MnNiCl2I2 (Cm); DFT-LDA; largest spin moment on one atom: 4.458 μB
rock-salt NiO (001) surface, 4.1 Å thick film; HSE06 hybrid DFT (remark: not the ground state); largest spin moment on one atom: 1.717 μB
matlockite-type BaFBr (P4/nmm), neutral barium vacancy defect (Vac$_\text{Ba}$), supercell of 24 atoms; GGA-PBE; largest spin moment on one atom: 0.000 μB
Li3BN2 (I41/amd), O substituting for N, 1 in 8; RPBE; largest spin moment on one atom: 0.054 μB
rhombohedral CrBr$_{3}$, two-dimensional crystal, 1 ML; TPSS; largest spin moment on one atom: 2.934 μB
Ba2Sr2MoRuO8 (C2, monoclinic), Y at the Sr position (YSr) (site 1 of 2), 1 in 6; GGA-PBE (remark: doubtful); largest spin moment on one atom: 0.316 μB
Mg$_{2}$SnZn$_{3}$S$_{3}$Se$_{3}$ (P31m), arsenic substituting for selenium (As$_\text{Se}$), sublattice concentration 1/9; r2SCAN meta-GGA; largest spin moment on one atom: 0.150 μB
VHfS4 (P2/m), sheet, 1 layer; HSE06 hybrid DFT; largest spin moment on one atom: 1.001 μB
tolbachite (CuCl2) (C2/m), sheet, 3 layers; r²SCAN+D3(BJ); largest spin moment on one atom: 0.578 μB
Mg2AsI (R3m), neutral As vacancy, 28-atom cell; LAK; largest spin moment on one atom: 0.032 μB
BaMn$_{2}$As$_{2}$ (I4/mmm); GGA-PBE; largest spin moment on one atom: 3.688 μB [observed: ordered moment 3.9 μB (ThCr2Si2 type, for Mn)]
HfZr4O10 (I4/m), Nb substituting for Hf, 1 in 4; GGA-PBE (remark: doubtful); largest spin moment on one atom: 0.548 μB
LuSi$_{2}$NbO$_{8}$ (I-4m2), iron substituting for silicon (Fe$_\text{Si}$) (site 1 of 2), sublattice concentration 1/6; GGA-PBEsol; largest spin moment on one atom: 1.553 μB
CrFeO3 (R32); GGA-PBEsol; largest spin moment on one atom: 3.351 μB
HfTi$_{2}$VO$_{8}$ (Cmm2); HSE06 hybrid DFT; largest spin moment on one atom: 0.807 μB
Li$_{3}$FeF$_{6}$ (P-31m); DFT-LDA; largest spin moment on one atom: 4.107 μB
stranskiite (CuZn$_{2}$As$_{2}$O$_{8}$); PBEsol+U; largest spin moment on one atom: 0.677 μB
K2MgMnF6 (C2/m); r2SCAN meta-GGA; largest spin moment on one atom: 4.257 μB
RuCoCuAl$_{3}$ (010) surface (Amm2), 6.2 Å thick film; GGA-PBE (remark: doubtful); largest spin moment on one atom: 0.265 μB
Cs$_{2}$MnHF$_{5}$ (I4mm); revPBE; largest spin moment on one atom: 2.798 μB
Cs2MnH6 (Fm-3m); HSE06 hybrid DFT; largest spin moment on one atom: 3.261 μB
LiVF$_{4}$ (110) surface (I4$_{1}$/a), 3.4 Å thick film; GGA-PBEsol (remark: doubtful: differences from other cells or methods may come from unequal k-meshes, smearings or other settings); largest spin moment on one atom: 1.454 μB
brucite-type H$_{2}$MnO$_{2}$, two-dimensional crystal, 1 ML; DFT-LDA (remark: not the ground state); largest spin moment on one atom: 4.355 μB
AgCrSe$_{2}$ (R3m); GGA-PBE; largest spin moment on one atom: 2.982 μB [observed: ordered moment 2.53 μB (hexagonal delafossite-type, polar R3m, for Cr, 1.5 K, neutron powder diffraction)]
Mg3NiF8 (P2/m); WC; largest spin moment on one atom: 1.711 μB
cubic perovskite KNiF$_{3}$ (Pm-3m); r2SCAN meta-GGA (remark: not the ground state); largest spin moment on one atom: 1.806 μB [observed: ordered moment 2.2 μB (perovskite, for Ni)]
EuSe (Fm-3m); GGA-PBEsol; largest spin moment on one atom: 6.568 μB [observed: ordered moment 6.96 μB (NaCl type, for Eu, extrapolated to 0 K)]
Ti$_{2}$VSnS$_{4}$Se$_{4}$, two-dimensional crystal; GGA-PBE; largest spin moment on one atom: 1.057 μB
CrCl3, sheet; GGA-PBE; largest spin moment on one atom: 2.694 μB; mean in-plane Young's modulus of the sheet: 34.92 N/m
CoTa2O6 (C2/m); GGA-PBEsol; largest spin moment on one atom: 2.449 μB
FeAlF$_{5}$ (Immm); GGA-PBE; largest spin moment on one atom: 3.671 μB
K2SbNbO6 (Pmm2), neutral Sb vacancy, 40-atom cell; DFT-LDA; largest spin moment on one atom: 0.553 μB